Simulation summary

Measurements on AgAsSe2 (R-3m) find a volume of 22.54 Å³/atom (diffraction). Calculations on AgAsSe2 (space group R-3) with r2SCAN+rVV10 yield a volume of 23.9 Å³ per atom. With DD-r2SCANH with spin-orbit coupling, we obtain for BiIO7S (space group P21/c) an excess of the least direct gap over the band gap by DD-r2SCANH of 0.04 eV. With r2SCAN+rVV10, we obtain for Ti2HfB6 (space group P6/mmm) a shear modulus of 263 GPa and a Young's modulus of 591 GPa. Calculations on OF8S (space group P1) with r2SCAN+rVV10 yield a bulk modulus of 10 GPa. Calculations on Mg2CaSb2 (space group Fdd2) with r2SCAN+rVV10 yield a formation energy of -0.72 eV per atom. With r2SCAN, we obtain for LaSiAs2P (space group P21) (temperature: 300) a lattice thermal conductivity in its best direction at 300 K by the Boltzmann equation in r2SCAN of 6.81 W/(m K), a mean lattice thermal conductivity with one isotope of each element at 300 K by the Boltzmann equation in r2SCAN of 4.62 W/(m K), a share of the heat-carrying phonons' scattering that is by four-phonon collisions at 300 K by the Boltzmann equation in r2SCAN of 5.8 %, a free path beyond which half of the heat is carried at 300 K by the Boltzmann equation in r2SCAN of 33.4 nm, a lattice thermal conductivity along a at 300 K by the Boltzmann equation in r2SCAN of 4.26 W/(m K) and a lattice thermal conductivity along b at 300 K by the Boltzmann equation in r2SCAN of 6.81 W/(m K). With r2SCAN, we obtain for Ti4MgN4 (space group I4/m) a magnetic moment of 0.00 μB per atom. Calculations on Ta2LiN3 (space group P63/mcm) with r2SCAN yield a bulk modulus of 258 GPa. Calculations on Na3HTe (space group P63/mmc) with derived from AMSET without the carriers' screening of phonons (r2SCAN's bands fitted to HSE06's, with spin-orbit coupling), and from the phonons' Boltzmann equation (r2SCAN) yield a peak figure of merit with holes at 900 K for the lattice scaled from 300 K of 0.67. Calculations on HfGe4S6 (space group P-1) with a fit to the RPA's screening (on r2SCAN's bands) yield an inverse range of the screening of 1.23 Å⁻¹. With r2SCAN, we obtain for the Tc (0001) surface (space group P63/mmc) a surface energy of 2.48 J/m². Calculations on BaRb5CsSi8O20 (space group P1) with r2SCAN yield a volume of 16.7 Å³ per atom. With r2SCAN+rVV10, we obtain for Cd2HgSeS2 (space group Imm2) a density of 5.99 g/cm³, an energy above competing phases of 31 meV/atom and a cohesive energy of 2.62 eV/atom. Calculations on the (110) surface of ScB12 (space group Fm-3m) with r2SCAN yield a work function of 4.00 eV. Calculations on MnSiN2 (space group Pna21) with r2SCAN yield a largest atomic moment of 3.87 μB, a magnetisation of 0.00 T and a lead of parallel spins over the best other order of -264 meV per magnetic atom. With r2SCAN, we obtain for Ni3Ge (space group P63/mmc) a shear modulus of 73 GPa and a Young's modulus of 197 GPa. Calculations on Rh2CaO4 (space group Pnma) with r2SCAN yield a formation energy of -1.66 eV per atom. Calculations on RhSiSe (space group P21/c) (temperature: 300, grain: 20) with Boltzmann equation in r2SCAN+rVV10 yield a mean lattice thermal conductivity at 300 K by the Boltzmann equation in r2SCAN of 23.99 W/(m K), a lattice thermal conductivity in its worst direction at 300 K by the Boltzmann equation in r2SCAN of 21.09 W/(m K), a ratio of the best direction's lattice thermal conductivity to the worst's at 300 K by the Boltzmann equation in r2SCAN of 1.33, a mean width of the phonons, as a share of their frequency, at 300 K by the Boltzmann equation in r2SCAN of 0.36 %, a share of the lattice thermal conductivity that is tunnelling between modes at 300 K by the Boltzmann equation in r2SCAN of 0.47 % and a mean lattice thermal conductivity in r2SCAN with dispersion forces at 300 K in grains of 20 nm of 5.38 W/(m K). With r2SCAN, we obtain for W2ZrN4 (space group Pbcn) (spin-unpolarized) a formation energy of -1.13 eV per atom. Calculations on In2HgSe4 (space group P-42m) (temperature: 600, bands: hse06, carriers: holes, doping: 19) with strained cells' levels (r2SCAN, without spin-orbit coupling) yield a holes' deformation potential of 1.4 eV. Calculations on In4PdNi3 (space group P-6m2) with r2SCAN+rVV10 yield a formation energy of -0.29 eV per atom. With r2SCAN, we obtain for the VO (010) surface (space group Cmcm) a surface energy of 1.71 J/m². With Boltzmann equation in r2SCAN+U, we obtain for Sr3WO6 (space group I41/a) (temperature: 300) a mean width of the phonons, as a share of their frequency, in r2SCAN+U at 300 K of 8.2 %. With r2SCAN, we obtain for rutile ZnF2 (space group P42/mnm) a magnetic moment of 0.00 μB per atom.